First-principles data

Compound, Symmetry, System, Functional, Remark, Top optical phonon [cm-1], observed
LiIrTe2, P-3m1, -, PBEsol, without LO-TO splitting, 313, -
zinc-blende MgSe, F-43m, -, r2SCAN+D3(BJ), without LO-TO splitting, 279, -
LaAuGa2, R-3m, -1.5% biaxial strain in the (0001) plane, PET-MAD-S 1.6 (machine-learned potential), without LO-TO splitting, 187, -
S, P3_221, +1.5% uniaxial strain along [0001], LDA, doubtful: it relaxed to a cell whose proportions differ from the given one's by over 8%; without LO-TO splitting, 489, "unstrained S (Fddd): highest zone-centre phonon = 477 cm⁻¹ (the highest of the modes with A_g symmetry, below 20 K, by vibrational spectroscopy)"
ZnPt2Si2, C2/m, -, PBEsol, without LO-TO splitting, 447, -
Cl, Fmmm, at 2 GPa, r2SCAN+D3(BJ), without LO-TO splitting, 516, "Cl (Cmce) at ambient pressure: highest zone-centre phonon = 540 cm⁻¹ (15 K, Raman spectroscopy)"
Sc2Au2CdCu, I4/mmm, -, BEEF-vdW, without LO-TO splitting, 236, -
Sn7Ge, Cm, at 6 GPa, PET-OMat-S (machine-learned potential), without LO-TO splitting, 234, -
Ba2CdSe2F2, P-4m2, -, LDA, without LO-TO splitting, 300, -
AuIn, Pnma, -, MACE-MPA-0 (machine-learned potential), without LO-TO splitting, 127, -
GdScO3, Pnma, +2% uniaxial strain along [100], r²SCAN, without LO-TO splitting, 653, "unstrained GdScO3 (Pnma): highest zone-centre phonon = 669 cm⁻¹ (single crystal, polarized Raman scattering at room temperature)"
Mg2Cd3Se3Te2, R3m, -2.4% uniaxial strain along [0001], PBEsol, without LO-TO splitting, 312, -
TiTaNbMo3, Cmm2, -, PBEsol, without LO-TO splitting, 245, -
LaLuAg2Cu2Zn6, Imm2, -0.8% biaxial strain in the (010) plane, r²SCAN, without LO-TO splitting, 242, -
KZn2BO3Cl2, R32, -, r²SCAN, without LO-TO splitting, 1269, -
Ga3BP4, P-4m2, "+2.25% biaxial strain in the (001) plane, other dimensions held", LDA, without LO-TO splitting, 614, -